Q: What does BEEF-vdW give for a (100)-oriented surface of monoclinic intermetallic CrFe<sub>5</sub>Ni<sub>6</sub> [C2/m, no. 12] (18.2 Å thick film) (remark: doubtful)?
A: The density of states within about 0.2 eV of the Fermi level is 0.851 states/eV per atom, the spin polarisation near the Fermi level is -34.81 % and the largest spin moment on one atom is 2.727 μB.

Q: What does TM give for the (11-20) surface of InGa2AlO6 [R-3] (5.2 Å film) (remark: doubtful: it includes the strain energy of another functional's geometry)?
A: The surface energy is 1.4 J/m2.

Q: What does DFT-r2SCAN give for orthorhombic gold gallium selenide (AuGaSe<sub>2</sub>) [Pna2<sub>1</sub>, no. 33]?
A: The volume is 25 Å³/atom.

Task: estimate the DFT-HSE06 result for a Mn-on-Cu substitution in tetragonal CuBS<sub>2</sub> [I-42d, no. 122] (1 out of 8).
Answer: calculated widest gap near the Fermi level 1.514 eV, calculated gap between filled and empty levels 0.607 eV, net spin moment of the cell 4 μB and largest spin moment on one atom 3.596 μB
Experiment gives undoped CuBS2 (I-42d) a band gap of 3.61 eV (powder, UV-Vis diffuse reflectance).

Task: estimate the r²SCAN+D3(BJ)-ATM result for a (010)-oriented surface of monoclinic Cd<sub>2</sub>Mg<sub>2</sub>S<sub>3</sub>Se [Cm, no. 8] (8.2 Å thick film).
Answer: surface energy 0.6 J/m2

Q: What does r²SCAN+D3(BJ) give for monoclinic OsHCl<sub>6</sub> [C2/m, no. 12]?
A: The volume is 23 Å³/atom.

Q: What does DFT-HSE06 give for monoclinic Ga<sub>2</sub>AlIn<sub>2</sub>As<sub>4</sub>Sb [Cm, no. 8]?
A: The volume is 26 Å³/atom.

Q: What does DFT-HSE06 give for Rb3AuSn4 [Pmmn]?
A: The volume is 40 Å³/atom.